Computed values

## ordered MoSe$_{1.75}$Te$_{0.25}$ (Cm, #8), uniaxial strain ∥ [001]: +2%
r²SCAN+D3(BJ) results
cell volume per atom: 21.4 A^3/atom

## scandium chloride (Sc$_7$Cl$_{10}$) (C2/m, #12), biaxially strained by -1.5% in the (001) plane
SevenNet-l3i5 (machine-learned potential) results
cell volume per atom: 25.8 A^3/atom
observed: unstrained Sc7Cl10 (C2/m): volume 23.71 Å³/atom (diffraction)

## gold gallium oxide (AuGaO$_2$) (P6$_3$/mmc, #194)
PBE results
cell volume per atom: 12.5 A^3/atom

## zirconium niobium germanide (ZrNbGe$_4$) (F222, #22)
PBEsol results
cell volume per atom: 16.7 A^3/atom

## strontium iron oxide (SrFe$_3$O$_4$) (R-3c, #167)
PBE+U results
cell volume per atom: 12.9 A^3/atom

## ordered Sn$_{0.625}$Si$_{0.375}$ (P3m1, #156)
GFN1-xTB (tight binding) results
cell volume per atom: 29.2 A^3/atom

## zirconium titanium nitride (ZrTi$_5$N$_6$) (C2/m, #12)
SCAN results
cell volume per atom: 9.9 A^3/atom

## AuInSn2 (P-3m1)
PBEsol results
cell volume per atom: 25.7 A^3/atom

## Fe2CoPd (P4/mmm), -4.5% biaxial strain in the (001) plane
PBE results
cell volume per atom: 12.4 A^3/atom

## Cd2Hg3Se3Te2 (R3m)
PBEsol results
cell volume per atom: 31.0 A^3/atom

## CuAu-ordered Ga2PAs (P-4m2)
r2SCAN results
cell volume per atom: 21.5 A^3/atom

## CuPt-ordered InP$_{0.5}$As$_{0.5}$ (R3m, #160), biaxially strained by -1% in the (0001) plane
PBE results
cell volume per atom: 27.8 A^3/atom

## ordered Sn$_{0.25}$Ge$_{0.75}$ (P-6m2, #187)
r²SCAN+rVV10 results
cell volume per atom: 25.6 A^3/atom

## TiO2(B) (C2/m), +1.2% biaxial strain in the (010) plane
PBEsol results
cell volume per atom: 12.0 A^3/atom
observed: unstrained TiO2 (P42/mnm): volume 10.41 Å³/atom (diffraction)

## TiZrPbSrO$_6$ (P4mm, #99), uniaxial strain ∥ [001]: -3%
PBEsol results
cell volume per atom: 13.0 A^3/atom

## YAlN2 (R3m)
PET-OMAD-S (machine-learned potential) results
cell volume per atom: 14.1 A^3/atom